Calculations on the Cd-Pb compound Cd₇Pb in P4/mmm, No. 123 with RPBE yield an electronic DOS in a window of about ±0.2 eV centered on the Fermi energy of 0.384 states/eV per atom.

With revTPSS, we obtain for Sc2Ti2Se7 in C2/m (remark: doubtful: it includes the strain energy of another functional's geometry) an E_f of -1.22 eV/atom.

Calculations on AsGa₂N in Pmn2₁, No. 31 with DFT (r2SCAN) yield an atomic volume of 16.3 Å3/atom.

Calculations on Ge₄SSeTe₂ in Pm, No. 6 (ε_biax = -1.5% in the (010) plane) with AM05 yield an atomic volume of 23.7 Å3/atom.

With DFT (LDA), we obtain for 1T-HfSe₂ in P3̄m1, No. 164 (ε_biax = -3% in the (0001) plane) an atomic volume of 22.3 Å3/atom.

Calculations on the lead titanium nitride PbTiN₂ in R3̄m, No. 166 with PET-OMat-S (machine-learned potential) yield an elastic tensor component C44 of 58.26 GPa, a νH of 0.269, a longitudinal wave speed cL in a polycrystal of 5.373 km/s, a transverse sound velocity vt of the polycrystalline aggregate of 3.019 km/s and a θD from the mean sound velocity of 422.3 K.

Calculations on the magnesium cadmium oxide Mg₅CdO₆ in Cmmm, No. 65 with DFT (PBEsol) yield an E_f of -2.46 eV/atom.

Calculations on AgCu7O4 in R-3m with DFT (PBE) (remark: doubtful: it includes the strain energy of another functional's geometry) yield an E_f of -0.33 eV/atom.

With PET-OMat-S (machine-learned potential), we obtain for AsSZn in Pnma, No. 62 a frequency of the lowest Γ-point optical mode (negative values denote imaginary frequencies) of 30.67 cm^-1.

Calculations on Ni3AgCu2Bi2 in Pmm2 with DFT (LDA) (remark: doubtful: it includes the strain energy of another functional's geometry) yield an E_f of 0.21 eV/atom.

With DFT (PBEsol), we obtain for the strontium hafnium titanium oxide Sr₃HfTiO₇ in I4mm, No. 107 an electron band mass of 0.65 m_0.

With PET-MAD-S 1.6 (machine-learned potential), we obtain for halite (ClNa) (remark: without LO-TO splitting) a highest phonon wavenumber at q = 0 (without LO–TO splitting) of 173 cm^-1. Measurements on ClNa (Fm-3m) find a highest zone-centre phonon of 164 cm⁻¹ (film, far-infrared transmission).

With DFT (r2SCAN), we obtain for a two-dimensional crystal of MoS₂Se₂Sn (in the unit cell of ZrSnS₂Se₂) (remark: doubtful) an E_vac − EF of 5.77 eV.

Calculations on the Fe-Ni compound Fe₅Ni₃ in C2, No. 5 with DFT (PBEsol) yield an E_f of 0.02 eV/atom.

Calculations on the Co-Ag-Cu compound CoAg₂Cu in Pmm2, No. 25 (ε_biax = +3% in the (001) plane) with WC (remark: doubtful) yield a Fermi-surface average of vF of 2.572 10⁵ m/s.

Calculations on SbB5P6 in Amm2 with optB88-vdW yield an E_f of 0.41 eV/atom.